compound  space group  method  remark  total (electronic + ionic) dielectric constant  measured
fluorite cadmium fluoride  -  PBE  -  9.8  static permittivity 8.49 (fluorite, 298 K)
phenacite (beryllium silicate)  -  r2SCAN+D4  -  5.9  static permittivity 6.21 (phenakite)
hardystonite (Ca$_{2}$ZnSi$_{2}$O$_{7}$)  -  HSE06  -  11.7  static permittivity 11 (polycrystal, microwave measurement)
h-yttrium indium oxide  -  r2SCAN0  -  11.8  static permittivity 10 (295 K, impedance spectroscopy)
B1 sodium iodide  -  revPBE  -  9.9  static permittivity 7.28 (NaCl structure, 288 K, at 1 MHz)
wolframite-type MgWO4  P2/c  PBEsol  -  13.8  static permittivity 18 (298 K, eps11 component, 5-500 kHz)
SmPO4  P21/c  HSE06+D3  -  10.6  static permittivity 11.1 (ceramic, at microwave frequency)
CoNb$_{2}$O$_{6}$ (cobalt niobate)  Pbcn, No. 60  HSE06  -  24.2  static permittivity 18.4 (298 K, component 11, at 5-500 kHz)
perovskite potassium cobalt fluoride  Pm$\bar{3}$m, No. 221  RPBE  -  10.1  static permittivity 7.04 (capacitance at 100 kHz)
rock salt rubidium iodide  -  LDA  -  4.9  static permittivity 4.55 (4.2 K)
Mg$_{2}$Si (magnesium silicide)  Fm$\bar{3}$m, No. 225  HSE06+D3  -  18.6  static permittivity 18.8
rutile titanium dioxide  P4$_{2}$/mnm, No. 136  r2SCAN0  -  195.0  static permittivity 114 (rutile)
NdPO$_{4}$ (neodymium phosphate)  P2$_{1}$/c, No. 14  r2SCAN  -  10.8  static permittivity 10.3 (ceramic, microwave frequency)
monoclinic zinc tungstate  -  B3LYP  -  19.4  static permittivity 16.6
PrAlO3  R-3c  r2SCAN+rVV10  -  22.7  static permittivity 25 (approximate)
orthorhombic LaGaO3  Pnma  revPBE+D3  -  27.2  static permittivity 25 (distorted perovskite)
rock salt barium oxide  -  revPBE+D3  -  84.1  static permittivity 34 (at 248 and 333 K, 600 MHz)
beta-CdP2  P43212  revPBE+D3  -  11.3  -
NaCl-type lithium bromide  -  revPBE+D3  -  10.6  static permittivity 13.33
Cr$_{2}$O$_{3}$ (chromia)  R$\bar{3}$c, No. 167  r2SCAN+rVV10, with HSE06's ε∞  -  10.1  static permittivity 12 (corundum, at about 2 MHz)
BiTeI  P3m1  revPBE  it relaxed far from the starting structure  18.2  -
double perovskite Ca$_{2}$AlNbO$_{6}$  -  HSEsol  -  22.5  static permittivity 27 (ceramic, at 7.02 GHz)
Dy3Ga5O12  Ia-3d  r2SCAN  -  12.6  static permittivity 12.36 (two-terminal capacitance at 1 MHz)
orthoferrite TmFeO$_{3}$  -  HSE06+D3  -  23.8  -
Li$_{2}$GeO$_{3}$ (lithium metagermanate)  Cmc2$_{1}$, No. 36  r2SCAN+rVV10  -  6.3  static permittivity 6.36 (powder, Hakki-Coleman microwave resonator)
BaCuB$_{2}$O$_{5}$  C2, No. 5  r2SCAN, with HSE06's ε∞  -  7.5  static permittivity 7.3 (ceramic, microwave frequency)
LiFePO4  Pnma  HSE06+D3  D3 may have made this false  8.1  -
K$_{2}$Mo$_{3}$O$_{10}$ (potassium trimolybdate)  C2/c, No. 15  r2SCAN  -  8.5  static permittivity 5.6 (ceramic, microwave frequency, sintered at 520 °C)
chalcopyrite ZnGeP2  I-42d  B3LYP  -  11.9  static permittivity 11.48 (chalcopyrite)
Ba(N3)2  P21/m  revPBE+D3  -  8.0  static permittivity 7.7
spinel CoCr2O4  Fd-3m  RPBE  -  17.6  -
ceria (CeO2)  Fm-3m  r2SCAN+rVV10  -  27.3  static permittivity 26 (bulk)